DFT results

Co1 La1 Zn6 [P4/mmm] by DFT-HSE06 (remark: not the ground state) -> volume 18.8 Å³ per atom
Hf2W2C3 [C2/m] by MACE-MPA-0 (machine-learned potential) -> shear modulus (Hill average) 107.8 GPa, Young's modulus (Hill average) 278.6 GPa, Poisson's ratio (Hill average) 0.292, longitudinal speed of sound in a polycrystal 5.115 km/s, transverse speed of sound in a polycrystal 2.771 km/s, elastic Debye temperature 392.9 K
In1 S2 Sb3 Te4 [Pm], -2% (001) biaxial strain by SevenNet-0+D3(BJ) (machine-learned potential) -> volume 28.2 Å³ per atom
Cu1 In1 Te2 [R3m] by DFT-r2SCAN -> bulk modulus 47 GPa [experimental value: Cu1 In1 Te2 (I-42d): bulk modulus 45.4 GPa]
SnSi5C6 [R3], -2% uniaxial strain along [0001] by DFT-PBEsol (remark: doubtful) -> mean electron mass 0.38 electron masses
Cu1 Ge1 La1 [P-6m2], -0.75% (0001) biaxial strain by DFT-HSE06 -> calculated band gap 0.00 eV
Ag1 Co2 Cu1 [P4mm] by RPA@PBEsol (remark: doubtful: it includes the strain energy of another functional's geometry) -> energy of formation 0.19 eV per atom
IrIn6O12 [R-3] by N12 -> volume 12.1 Å³ per atom